First-principles data

At the r2SCAN level, Bi8Se3Te [P3m1] shows a theoretical Eg of 0.00 eV.
At the rSCAN level, In1 La1 N6 Sc4 [C2/m] (remark: doubtful: it includes the strain energy of another functional's geometry) shows a formation enthalpy of -1.62 eV per atom.
According to PBEsol, sulvanite Cu3NbS4 has a cell volume per atom of 20.0 Å³/atom. Experimentally, it has a volume of 20.80 Å³/atom (294 K, diffraction).
At the PBEsol level, Br1 Mn2 N1 [P3m1] (at the lattice parameters of Co2NBr) shows a density of electronic states g(E) within roughly 0.2 eV on either side of the Fermi level of 0.738 states/eV per atom and a degree of spin polarisation around EF of 69.26 %.
At the PBEsol level, Au1 Li1 Te1 [Cmcm] shows a formation enthalpy of -0.43 eV per atom.
According to PBE, Nb1 O4 W1 [Cmmm] (biaxial ε∥ = +1.6%, (001) plane) has a maximum distance from W to its first-shell neighbors of 2.064 Å and a (001) out-of-plane strain of -1.134 %.
According to rev-vdW-DF2, C2 Pb1 Si2 Sn1 [P3m1] (uniaxial strain ∥ [0001]: -1.2%) (remark: doubtful) has a density of electronic states g(E) within roughly 0.4 eV on either side of the Fermi level of 0.257 states/eV per atom and a strain energy Es of 0.703 meV atom⁻¹.
At the SevenNet-l3i5 (machine-learned potential) level, Cl1 F1 Sr1 [P4/nmm] shows a c44 of 22.14 GPa, a Poisson's ratio νH in the Hill approximation of 0.297, a longitudinal sound velocity vl (polycrystalline) of 4.489 km s⁻¹, an isotropic aggregate VS of 2.412 km s⁻¹ and a Debye characteristic temperature from elastic data of 293.2 K. When Cl1 F1 Sr1 (P4/nmm) is measured, the C44 is 28.7 GPa (ultrasonic and Brillouin scattering).